Calculated properties

CrIn2Se2S2 in #74, spins alternating (110) planes by r²SCAN => net magnetization 0.00 μB per atom
Pd3Co7 in #12 by r²SCAN => net magnetization 1.45 μB per atom
NiVO3 in #148 by PBEsol => net magnetization 0.20 μB per atom
Co5CuTi6 in #65, +2% biaxial strain in the (100) plane by PBEsol => net magnetization 0.22 μB per atom
Ti2WMoCo8 in #156, at 6 GPa by r²SCAN => net magnetization 0.86 μB per atom
Sc4ZrFe5 in #123 by r²SCAN => net magnetization 0.63 μB per atom
RhCo5Ni4 in #156, -2.25% biaxial strain in the (0001) plane, other dimensions held by PBEsol => net magnetization 1.12 μB per atom
CeRu2As2 in #139, +2% biaxial strain in the (001) plane, other dimensions held by LDA => net magnetization 0.11 μB per atom; vs expt.: unstrained CeRu2As2 (I4/mmm): saturation moment per atom = 0.234 μB (powder, in a saturating field, along c, 2 K, high-field magnetisation along the easy axis)
FePt6Ni in #123, -1% biaxial strain in the (001) plane by PBEsol+SOC => net magnetization 0.57 μB per atom
fct CoPt, -0.75% biaxial strain in the (001) plane by HSE03 (remark: doubtful: the run may have ended in a false, metastable or unconverged electronic or spin state) => net magnetization 1.29 μB per atom; vs expt.: unstrained CoPt (P4/mmm): net moment = 1.2 μB/atom
Cr2Au3Cu in #123 by LDA (remark: not the ground state) => net magnetization 1.24 μB per atom
MnPtTe in #160, -1% uniaxial strain along [1-100] by SOGGA => net magnetization 0.00 μB per atom